In (space group I4/mmm) was studied in r²SCAN (remark: doubtful: the cell's symmetry or starting geometry may have kept it from a lower structure), where its lattice parameter a equals 3.394 Å, its c equals 4.573 Å and its average nearest-neighbour interatomic distance equals 3.315 Å. As measured, it has a = 3.25, c = 4.95 Å (tetragonal, 298 K).
La2YBiO4Te2 (space group Amm2) (-2% [010] uniaxial strain) was studied in r²SCAN, where its lattice parameter a equals 5.755 Å, its b-axis length equals 5.612 Å, its c equals 12.93 Å, its ρ equals 7.118 g/cm³, its average nearest-neighbour interatomic distance equals 2.529 Å and its minimum first-shell distance around O equals 2.258 Å.
orthorhombic IrSi (+3% [010] uniaxial strain) was studied in r²SCAN, where its lattice parameter a equals 5.508 Å, its b-axis length equals 3.367 Å, its c equals 6.182 Å, its ρ equals 12.76 g/cm³, its average nearest-neighbour interatomic distance equals 2.407 Å and its minimum first-shell distance around Ir equals 2.407 Å. Measurements on IrSi (Pnma) find a = 5.546 Å (powder, on the paper's own axes). Measurements on unstrained IrSi (MnP type, Pnma) find a density of 13.067 g/cm³ (X-ray density).
ScU3Cu8Si8 (space group I4mm) (+4.5% (001) biaxial strain) was studied in PBEsol, where its lattice parameter a equals 5.842 Å, its c equals 18.20 Å, its ρ equals 7.978 g/cm³, its average nearest-neighbour interatomic distance equals 2.455 Å, its minimum first-shell distance around Cu equals 2.249 Å and its distance from Cu to its farthest first-shell neighbor equals 2.403 Å.